DFT results

When AgCd<sub>2</sub>GaTe<sub>4</sub> (space group I-42m, tetragonal) ((001) in-plane biaxial strain of +0.5%) is calculated with MS1, the average volume per atom is 32.8 Å³ per atom. We ran DFT (PBEsol) on SrAl2S4 (space group I422) (-0.8% biaxial strain in the (110) plane) and found that its average volume per atom is 22.5 Å³ per atom. Measurements on unstrained SiO2 (P41212) find a volume of 14.27 Å³/atom (diffraction). When low cristobalite (SiO<sub>2</sub>) ((110) in-plane biaxial strain of +2%) is calculated with Tersoff (force field), the average volume per atom is 15.7 Å³ per atom. We ran hybrid DFT (HSE06) on AcSBr (space group P4/nmm) (-2.4% uniaxial strain along [001]) and found that its average volume per atom is 31.4 Å³ per atom. When GaSnSb (space group P-3m1) (+1.5% uniaxial strain along [1-100]) is calculated with DFT (LDA), the average volume per atom is 30.0 Å³ per atom. When ordered Ge<sub>0.125</sub>Si<sub>0.875</sub>C (space group R3m, rhombohedral) is calculated with DFT (PBEsol), the average volume per atom is 10.5 Å³ per atom. We ran MS-PBEl on Pt2CuAl2 (space group P3m1) and found that its average volume per atom is 15.6 Å³ per atom. When Al<sub>2</sub>NP (space group P3m1, trigonal) ((0001) in-plane biaxial strain of +1%) is calculated with DFT (r2SCAN), the average volume per atom is 15.2 Å³ per atom. Experimentally, ZrAs (P63/mmc) has a volume of 20.16 Å³/atom (diffraction). We ran MACE-MPA-0 (machine-learned potential) on ZrAs (space group R3m, rhombohedral) and found that its average volume per atom is 20.4 Å³ per atom. When Mg<sub>4</sub>GeS<sub>5</sub> (space group I4, tetragonal) is calculated with DFT (r2SCAN), the average volume per atom is 18.2 Å³ per atom. When Cu<sub>2</sub>In (space group Cmcm, orthorhombic) ((001) in-plane biaxial strain of +0.5%) is calculated with hybrid DFT (HSE06), the average volume per atom is 15.5 Å³ per atom. We ran PET-OMAD-S (machine-learned potential) on In2SeS (space group P2/m) (remark: doubtful: it relaxed to a cell whose proportions differ from the given one's by over 8%) and found that its average volume per atom is 24.3 Å³ per atom.